Simulation summary

Q: What does rev-vdW-DF2 give for MgSn3O4 [I4mm]?
A: The electron band mass is 0.49 mₑ.

Q: What does r2SCAN meta-GGA give for ordered Na₀.₅Li₀.₅ScS₂ [No. 156] (-3% biaxial strain in the (0001) plane)?
A: The calculated minimum vertical band gap is 2.572 eV.

Q: What does SevenNet-0 (machine-learned potential) give for SbGaBr₆ [No. 148]?
A: The heat of formation is -0.74 eV per atom.

Task: estimate the PBEsol+SOC result for Sr2LaSnO [P4/mmm].
Answer: mean density of states in a window of roughly ±0.2 eV centred on EF 0.478 states/eV per atom

Task: estimate the DFT (PBEsol) result for PtNi₁₅ [No. 187].
Answer: net spin moment 0.60 μ_B/atom

Q: What does DFT (PBEsol) give for Mg3ZnS3Te [Pm]?
A: The heat of formation is -1.13 eV per atom.

Task: estimate the SevenNet-0 (machine-learned potential) result for Rh3NiAl4 [P4/mmm].
Answer: modulus of rigidity (Hill average) 35.91 GPa, VRH-averaged elastic modulus E 100.9 GPa, single-crystal elastic constant C11 217.2 GPa, single-crystal elastic constant C12 173.9 GPa, single-crystal elastic constant C13 162.4 GPa and single-crystal elastic constant C33 183.4 GPa

Q: What does r2SCAN+D4+SOC give for Ba₂Mg₆In [No. 164]?
A: The mean density of states in a window of roughly ±0.2 eV centred on EF is 0.555 states/eV per atom.

Q: What does MACE-MPA-0+D3(BJ) (machine-learned potential) give for β-O [R-3m]?
A: The cell volume per atom is 20.2 A^3/atom.

Task: estimate the MACE-MPA-0 (machine-learned potential) result for LaAu₂ZnGe [No. 129].
Answer: softest optical mode frequency at q = 0 (negative if unstable) 31.77 cm⁻¹

Task: estimate the DFT (PBEsol) result for V6ReMn [Cmmm].
Answer: mean density of states in a window of roughly ±0.2 eV centred on EF 0.793 states/eV per atom

Task: estimate the HSE06+D3 result for C₆H₁₄N₄O₆ [No. 14] (+3% biaxial strain in the (100) plane).
Answer: cell volume per atom 8.8 A^3/atom
As measured, unstrained C6H14N4O6 (P21/c) has a volume of 9.46 Å³/atom (300 K, diffraction).

Q: What does DFT (PBEsol) give for TiNbSi₄ [No. 12]?
A: The mean density of states in a window of roughly ±0.4 eV centred on EF is 0.422 states/eV per atom.

Q: What does r2SCAN meta-GGA give for Ti₄VGe₃ [No. 140] (+1.2% uniaxial strain along [110])?
A: The length of lattice vector a is 9.962 Å, the cell length c is 4.995 Å, the D_calc is 6.168 g/cm^3, the ⟨dNN⟩ is 2.585 Å, the shortest bond length from Ge to its first coordination sphere is 2.498 Å and the maximum first-shell bond length around germanium is 2.880 Å.

Q: What does DFT (PBEsol) give for ScBi₂FeO₆ [No. 148] (on the lattice of TiBi2FeO6) (remark: doubtful: the cells may be in different spin or electronic states, so their differences needn't come from the stated change)?
A: The net spin moment is 0.10 μ_B/atom.

Task: estimate the SevenNet-0 (machine-learned potential) result for CsAg₂Br₃ [No. 63].
Answer: modulus of rigidity (Hill average) 3.63 GPa, VRH-averaged elastic modulus E 9.55 GPa, polycrystalline Poisson's ratio ν (Hill average) 0.316, longitudinal wave velocity of the polycrystalline aggregate 1.768 km s⁻¹, transverse acoustic velocity vT in polycrystalline form 0.917 km s⁻¹ and θD^el 91.12 K

Q: What does r2SCAN meta-GGA give for InCrO₂ [No. 12]?
A: The mean density of states in a window of roughly ±0.4 eV centred on EF is 0.052 states/eV per atom and the maximum local spin moment is 2.808 Bohr magnetons.

Task: estimate the DFT (PBEsol) result for Co₂AgCu [No. 166] (spins 90° spiral).
Answer: net spin moment 0.00 μ_B/atom

Q: What does PET-OMat-S (machine-learned potential) give for Tl₂FeF₅ [No. 123]?
A: The cell volume per atom is 20.2 A^3/atom.

Q: What does LDA+SOC give for RbMgIrCl6 [P312]?
A: The calculated bandgap is 1.97 eV.

Task: estimate the PET-MAD-S 1.6 (machine-learned potential) result for NaTiSe₄ [No. 14].
Answer: cell volume per atom 24.6 A^3/atom
Experiment gives it a volume of 23.86 Å³/atom (diffraction).

Q: What does DFT (PBEsol) give for Ag₈Sn₃ [No. 12]?
A: The θD^el is 188.2 K.

Q: What does MS-B86bl give for Hf4CO [Imma]?
A: The mean density of states in a window of roughly ±0.4 eV centred on EF is 0.582 states/eV per atom.

Task: estimate the revM06 result for LaH2Br [R-3m].
Answer: calculated bandgap 4.98 eV